Computed values

We ran DFT-r2SCAN on Cu2NiO3 (#59) and found that its largest local moment is 1.58 μB, its net magnetization is 0.00 T and its min(E_non-FM) − E_FM is -102.5 meV per magnetic atom.
We ran r²SCAN+rVV10 on KReN2 (P63/mmc) and found that its magnetic moment per atom is 0.00 μB per atom.
We ran r²SCAN+rVV10 on LiAg2SbS3 (#9) and found that its formation enthalpy is -0.44 eV/atom.
When Ge2SiO6 (#12) is calculated with r²SCAN+rVV10, the magnetic moment per atom is 0.00 μB per atom.
We ran DFT-PBE on Zr3Ta2Os2Ir3 (#71) and found that its formation enthalpy is -0.60 eV/atom.
When NaCa2Fe2O5 (#5) is calculated with r²SCAN+U, the largest local moment is 4.00 μB, the net magnetization is 0.00 T and the min(E_non-FM) − E_FM is -3.9 meV per magnetic atom.
When CaNi4Mn3O12 (Im-3) is calculated with DFT-r2SCAN, the formation enthalpy is -1.66 eV/atom.
We ran DFT-HSE06 on MoSCl (F-43m) and found that its calculated band-gap energy is 1.83 eV.
When RbClO4 (Pnma) is measured, the volume is 16.82 Å³/atom (diffraction). We ran DFT-r2SCAN on RbClO4 (#63) and found that its volume is 17.0 A^3/atom.
We ran r²SCAN+U+rVV10 on Fe2O3·2H2O (C2) and found that its formation enthalpy is -1.25 eV/atom.
When NaZr2TiF11 (C2/m) is calculated with DFT-r2SCAN, the calculated band-gap energy is 0.55 eV.
We ran r²SCAN+rVV10, Reuss's bound at 300 K on orthorhombic PdSe2 (Pbca) and found that its r2SCAN-calculated K_Reuss at 300 K is 26 GPa.